First-principles data

| Formula | Symmetry | Case | Functional | Remark | Bulk modulus B0 [GPa] | measured |
|---|---|---|---|---|---|---|
| monoclinic SiGe | Pm | - | Tersoff (force field) | - | 86 | - |
| WZr3Te8 | P-6m2 | - | rVV10 | doubtful: differences from other cells or methods may come from unequal k-meshes, smearings or other settings | 34 | - |
| trigonal PbAs2O6 | P-31m | on the lattice of HgAs2O6 | MACE-MPA-0 (machine-learned potential) | - | 168 | - |
| NbN | P63mc | - | PBE | - | 226 | NbN (hexagonal epsilon-NbN, P63/mmc): bulk modulus 360 GPa (powder, synchrotron XRD in diamond-anvil cell) |
| SnSiO4 | F-43m | - | PBE | - | 97 | - |
| orthorhombic Co3Cu3Sn2 | Pmm2 | - | SevenNet-0 (machine-learned potential) | - | 129 | - |
| rhombohedral Al4NP2As | R3m | - | PET-OMat-S (machine-learned potential) | - | 86 | - |
| orthorhombic NbV3O8 | Immm | - | PET-OMat-S (machine-learned potential) | - | 213 | - |
| L12 AuPd3 | - | - | PBEsol | - | 198 | - |
| orthorhombic Zr3GeO8 | Pmmm | - | SevenNet-0 (machine-learned potential) | - | 193 | - |
| Ru4Ge3Sn | R3 | - | PET-MAD-S 1.6+D3(BJ) (machine-learned potential) | - | 156 | - |
| trigonal In3ScAl2N6 | P31m | - | PET-MAD-S 1.6 (machine-learned potential) | - | 163 | - |
| orthorhombic Zr3TiSe8 | Pmm2 | - | SevenNet-0 (machine-learned potential) | doubtful: it relaxed to a cell whose proportions differ from the given one's by over 8% | 17 | - |
| trigonal Li3Au5 | P3m1 | - | PET-OMat-S (machine-learned potential) | - | 65 | - |
| orthorhombic Li2TiO3 | Immm | - | PBEsol | - | 134 | - |
| trigonal Cu2ScGaO4 | P-3m1 | - | PBEsol | doubtful | 154 | - |